According to r2SCAN+rVV10, Hg3Te2Se (Imm2, no. 44) has a net magnetization of 0.00 μB per atom.

At the DFT-r2SCAN level, Li3PdH2 (P-3m1) shows a net magnetization of 0.00 μB per atom.

At the r2SCAN+rVV10 level, LiCu5I6 (C2) shows a net magnetization of 0.00 μB per atom.

At the r2SCAN+rVV10 level, Zn2HgS3 (Cmc21, no. 36) shows a net magnetization of 0.00 μB per atom.

At the DFT-PBEsol level, orthorhombic MgSiN2 (Pna21) shows a net magnetization of 0.00 μB per atom.

At the r2SCAN+rVV10 level, rock-salt neodymium antimonide (remark: 4f moments left out) shows a net magnetization of 0.00 μB per atom. Experimentally, it has a saturation moment per atom of 1.405 μB (single crystal, in a saturating field, 1.8 K, high-field magnetization).

At the DFT-r2SCAN level, AlMn3C (Pm-3m, no. 221) shows a net magnetization of 0.00 μB per atom. In experiments on AlMn3C (Pm-3m), the saturation moment per atom is 0.75 μB (cubic perovskite).

According to rev-vdW-DF2, Pt2PbTe3 (P-3m1, no. 164) has a net magnetization of 0.00 μB per atom.

According to r2SCAN+rVV10, cubic Laves phase Cu2Mg has a net magnetization of 0.00 μB per atom.

At the DFT-r2SCAN level, AlCr4B6 MAB phase shows a net magnetization of 0.25 μB per atom.

At the r2SCAN+D4 level, Y2Te5 (Cmcm, no. 63) shows a net magnetization of 0.00 μB per atom.

At the DFT-r2SCAN level, Zr4ON (P-3m1, no. 164) shows a net magnetization of 0.00 μB per atom.

At the DFT-r2SCAN level, D019 MoRh3 (P63/mmc) shows a net magnetization of 0.00 μB per atom.

At the DFT-r2SCAN level, Cu2InAlSe2S2 (C2) shows a net magnetization of 0.00 μB per atom.

According to vdW-DF-cx, Y2N (R-3m, no. 166) has a net magnetization of 0.00 μB per atom.

At the r2SCAN+rVV10 level, Er5Co2Te2 (Cmcm) (remark: 4f moments left out; the magnetic order is undecided) shows a net magnetization of 0.01 μB per atom.